First-principles data

Crystal; Space group; System; lab value; Theory; Remark; Atomic volume [Å3/atom]
KLiWO4; I-4, no. 82; -; -; DFT-r2SCAN; -; 17
Cu2GeS2Se; Imm2, no. 44; -0.5% biaxial strain parallel to (001); -; HISS; -; 19
GaB5P6; P31m, no. 157; -; -; PBEsol+D3; -; 13
ordered Cd0.25Zn0.75Se0.75Te0.25; Cm, no. 8; -; -; DFT-r2SCAN; -; 26
Ti3Sn; Pm-3m, no. 221; under uniaxial strain of +0.5% in the [111] direction; -; PET-MAD-S 1.6 (machine-learned potential); -; 18
LiAuO2; C2/m, no. 12; -; -; SevenNet-l3i5+D3(BJ) (machine-learned potential); -; 11
CaHfCu2; P4/mmm; -; -; r2SCAN+rVV10; -; 19
alpha-ZnP2; P43212; +3% biaxial strain in the (001) plane; unstrained ZnP2 (P43212): volume = 19.82 Å³/atom (diffraction); DFT-r2SCAN; -; 20
thortveitite (Sc2Si2O7); C2/m, no. 12; -; volume = 11.47 Å³/atom (diffraction); AM05; -; 12
Ga3B2Sb5; R3m, no. 160; -; -; r2SCAN+rVV10; -; 24
CuVO3; Cmcm; -; -; DFT-HSE06; -; 14
LaNi2P2; I4/mmm, no. 139; pressurized to 7.5 GPa; LaNi2P2 (I4/mmm) at ambient pressure: volume = 15.47 Å³/atom (diffraction); MS0; doubtful: the cell isn't fully relaxed; 14
ordered Sn0.5Si0.125Ge0.375; Cm, no. 8; -; -; DFT-PBEsol; -; 28
Zr3PtGa5; P-62m, no. 189; -; -; PET-OMat-S (machine-learned potential); -; 18
CsKNaSb; P-3m1, no. 164; -; -; MACE-MPA-0 (machine-learned potential); -; 43
Ba2Cu3AgO4; C2/m; -; -; DFT-r2SCAN; -; 17